First-principles data

Sc3InAl2N6 (Cm); LDA; electron effective mass: 0.47 electron masses
IrNi3GeSi3 (Pm); PBE; calculated band gap: 0.0 eV
Cd4HgS2Te3 (Cm), biaxially strained by +2% in the (100) plane, cell otherwise fixed; PBE (remark: doubtful); energy relative to the unstrained cell: 6.227 meV/atom
vulcanite cupric telluride (Pmmn); MACE-MPA-0 (machine-learned potential) (remark: doubtful: it includes the strain energy of another functional's geometry); formation energy: -0.1 eV per atom; vs measured: formation enthalpy = -23.6 kJ/mol, or -0.1223 eV/atom (powder, 298 K, emf)
cubic potassium chlorostannate; WC; electron effective mass: 0.47 electron masses
vanadium(IV) selenide, ultrathin sheet; PBEsol; work function: 5.1 eV
MgZn2O3 (Cm), biaxially strained by +3.6% in the (100) plane, cell otherwise fixed; LDA; hole mass (harmonic mean over directions): 0.651 m_e
cubic lead titanium oxide (Pm-3m), optimization started from an orthorhombic Pmmm cell; PBE; density: 8.082 g/cm³; mean distance to the nearest neighbour: 2.146 Å; lattice constant a: 3.964 Å; shortest distance from Pb to another atom: 2.803 Å; vs measured: a = 3.96 Å (cubic perovskite); PbTiO3 (tetragonal perovskite, P4mm): density = 7.97 g/cm³
Y3Sc4N7 (Cm); LAK (remark: doubtful: it includes the strain energy of another functional's geometry); energy relative to the C2/m order with 48% unlike pairs: 2.951 meV/atom
HfSiC2 (Pm); PET-OMAD-S (machine-learned potential); formation energy: -0.2 eV per atom
WMoS4 (P-6m2); GFN1-xTB (tight binding) (remark: doubtful: it relaxed to a cell whose proportions differ from the given one's by over 8%); volume: 17 Å³ per atom
Rb2S (Fm-3m), on the lattice of K2S; PBE; static dielectric constant: 5
tritungsten carbide (Pnma), in the Cr3C lattice; r²SCAN; density of states within about 0.4 eV of the Fermi level: 0.365 states/eV per atom
Na2Mg5Sn3 (I4/mmm); PET-OMAD-S (machine-learned potential); elastic constant C44: 10.77 GPa
Pt10Zn3Sn3 (Amm2), -2.4% biaxial strain in the (100) plane; PBEsol (remark: doubtful: the average over energy may be far from the value at the Fermi level itself, and can even change the other way); density of states within about 0.4 eV of the Fermi level: 0.314 states/eV per atom
NbNCl (Pmn2_1); SevenNet-0 (machine-learned potential); lowest optical phonon at the zone centre (negative if imaginary): 39.64 cm⁻¹
InAlAsSb (R3m), biaxially strained by -2.4% in the (0001) plane; r²SCAN+D3(BJ); calculated smallest direct gap: 0.406 eV
Bi2Se (P-3m1), -1.2% biaxial strain in the (10-10) plane; PW91; calculated band gap: 0.0 eV
Pb2In2Se5 (P-3m1); r²SCAN+rVV10; volume: 27 Å³ per atom
IrCu3 (Pmm2); PBEsol (remark: doubtful); density of states within about 0.2 eV of the Fermi level: 0.702 states/eV per atom
PbReS2Se2 (P3m1), P = 6 GPa; rev-vdW-DF2; lattice constant a: 3.532 Å; lattice constant c: 11.08 Å; density: 8.539 g/cm³; mean distance to the nearest neighbour: 2.574 Å; shortest distance from S to its first shell of neighbours: 2.397 Å; longest distance from S to its first shell of neighbours: 2.644 Å
HfZrTi2Si4 (Pm), uniaxial ε_[010] = +3%, ε_⊥ = 0; PBEsol (remark: doubtful: the k-mesh, or the interpolation on it, may be too coarse); density of states within about 0.2 eV of the Fermi level: 0.279 states/eV per atom
Ti2GaAl (Pmmm), +2% biaxial strain in the (001) plane, other dimensions held; PBE; mean distance to the nearest neighbour: 2.811 Å; shortest distance from Ga to its first shell of neighbours: 2.813 Å; longest distance from Ga to its first shell of neighbours: 2.881 Å
SnSi3CGe3 (Pmm2); r²SCAN; hole mass (harmonic mean over directions): 0.140 m_e